Formula & Space group & System & Functional & Remark & Result & measured \\
\hline
Sn2Ba3 & No. 96 & +0.5% uniaxial strain along [001] & DFT-r2SCAN & - & average volume per atom 40.2 Å³ per atom & - \\
TlNa2BC2 & No. 187 & - & DFT-PBEsol & doubtful & mean nearest-neighbour distance 2.249 Å; lattice parameter a 3.465 Å; mean distance d_avg of the 3 nearest atoms from the Tl site 2.000 Å & - \\
defect chalcopyrite zinc aluminum selenide & - & -2% uniaxial strain along [001] & PET-OMat-S (machine-learned potential) & without LO-TO splitting & highest-frequency Γ mode without LO–TO splitting 360 cm⁻¹ & - \\
lead(II) chloride & No. 136 & - & DFT-PBE & - & ε(0) 21.4 & PbCl2 (Pnma): static permittivity = 33.5 (293 K, at 500 kHz) \\
anatase titanium dioxide & - & +3% biaxial strain in the (001) plane & DFT-PBE & - & min. optical phonon freq. at Γ (imag. as negative) -67.86 cm⁻¹; direction-averaged optical dielectric constant 6.743; directionally averaged long-wavelength refractive index 2.597; ne − no -0.066 & unstrained TiO2 (anatase, I41/amd): electronic permittivity = 6.25 (single crystal, from square of refractive index), refractive index = 2.5, size of the birefringence = 0.073 (at 589 nm, uniaxial negative) \\
ScAlN2 & Pna21 & - & optB86b-vdW & - & calculated band-gap energy 3.02 eV & - \\
Be2RbBO3F2 & No. 155 & -3.6% biaxial strain in the (0001) plane & DFT-PBEsol & - & average volume per atom 12.2 Å³ per atom & unstrained Be2RbBO3F2 (R32): volume = 12.53 Å³/atom (293 K, diffraction) \\
IrRuO4 & No. 65 & -2.25% biaxial strain in the (100) plane & DFT-r2SCAN & - & average volume per atom 10.3 Å³ per atom & - \\
scheelite-type HfSiO4 & I41/a & - & DFT-PBE & doubtful & c lattice constant 10.52 Å; mean distance d_avg of the 8 nearest atoms from the Hf site 2.202 Å & a = 4.719, c = 10.433 Å (scheelite type) \\
Bi4SrBaO12 & No. 10 & - & DFT-r2SCAN & doubtful: it includes the strain energy of another functional's geometry & ΔHf -1.51 eV/atom & - \\
CdLa2Si & No. 38 & - & PET-OMAD-S (machine-learned potential) & - & average volume per atom 27.6 Å³ per atom & - \\
Al3P2As & Cc & - & DFT-PBE & - & ΔHf -0.58 eV/atom & - \\
NbTi9 & No. 187 & -1.5% uniaxial strain along [0001] & GFN1-xTB (tight binding) & - & strain energy Es 1.871 meV per atom; axial stress under uniaxial loading (tensile positive) -2.862 GPa & - \\
GaIn3Se4 & No. 156 & - & PBE+D3(BJ) & - & ΔHf -0.48 eV/atom & - \\
GaBP2 & No. 115 & - & DFT-PBEsol & - & average volume per atom 15.5 Å³ per atom & - \\
Ni9Fe2Mn & No. 65 & -1.5% biaxial strain in the (100) plane & LAK & - & DOS near EF (about ±0.4 eV) 0.417 states/eV per atom; spin polarisation near the Fermi level -36.91 %; maximum local spin moment 3.593 Bohr magnetons & - \\
CsNaPb2Br6 & P4/mmm & - & DFT-PBEsol & - & average volume per atom 40.2 Å³ per atom & - \\
bismuthinite (Bi2S3) & Pnma & -1.2% biaxial strain in the (001) plane & PBE+D3 & - & calculated smallest direct gap 1.429 eV & Bi2S3 (Pnma): smallest direct gap = 1.7 eV (electrodeposited film) \\
Tl2Te5 & No. 87 & - & DFT-PBE & - & orientationally averaged effective hole mass (harmonic average) 0.266 m0 & - \\
Ta2WMoP4 & Pmm2 & - & r2SCAN+rVV10 & - & ΔHf -0.77 eV/atom & - \\
NbN & Fm-3m & - & DFT-PBEsol & - & B0 335 GPa & bulk modulus = 348 GPa \\
B2 GaCo & - & -3.6% uniaxial strain along [110], other dimensions held & AM05 & - & min. optical phonon freq. at Γ (imag. as negative) 248.1 cm⁻¹ & - \\
InYSc4N6 & No. 12 & - & DFT-PBEsol & - & average volume per atom 12.0 Å³ per atom & - \\
ZrWC & Fmmm & - & PET-MAD-S 1.6 (machine-learned potential) & - & ΔE relative to the Ima2 configuration -56.20 meV per atom & - \\